Calculated properties

| formula | symmetry | case | experiment | functional | remark | result |
|---|---|---|---|---|---|---|
| Cd6Se5Te | Cm | - | - | Stillinger-Weber (force field) | without LO-TO splitting | highest Γ-point phonon frequency 255 cm-1 |
| gallium yttrium nitride GaY3N4 | P3m1, No. 156 | - | - | GW (G0W0@PBE) | - | computed VBM–CBM gap 1.5 eV |
| Co3Au intermetallic | Pm-3m, No. 221 | - | - | PBEsol | - | C44 138.1 GPa; largest local magnetic moment (spin contribution) 1.684 μ_B; Hill-averaged Poisson ratio 0.285; aggregate compressional wave velocity V_P 5.264 km/s; v_t (polycrystal) 2.885 km/s; elastic-constant Debye temperature T_D 417.4 K |
| WMo7N8 | P3m1 | - | - | WC | - | cell volume per atom 10 Å³/atom |
| Ti (titanium) | P6/mmm, No. 191 | - | - | rev-vdW-DF2 | - | average electron speed at the Fermi level 2.287 10⁵ m/s |
| LaNiSnH2 | P63/mmc | +3% uniaxial strain along [0001] | - | LDA | - | N(E) within ~0.2 eV of E_F 0.394 states/eV per atom |
| CdPbSi2O7 | C2 | - | - | PBE0 | - | computed VBM–CBM gap 3.2 eV |
| Cu2O | Pn-3m | - | volume = 12.97 Å³/atom (diffraction) | LDA | - | cell volume per atom 12 Å³/atom |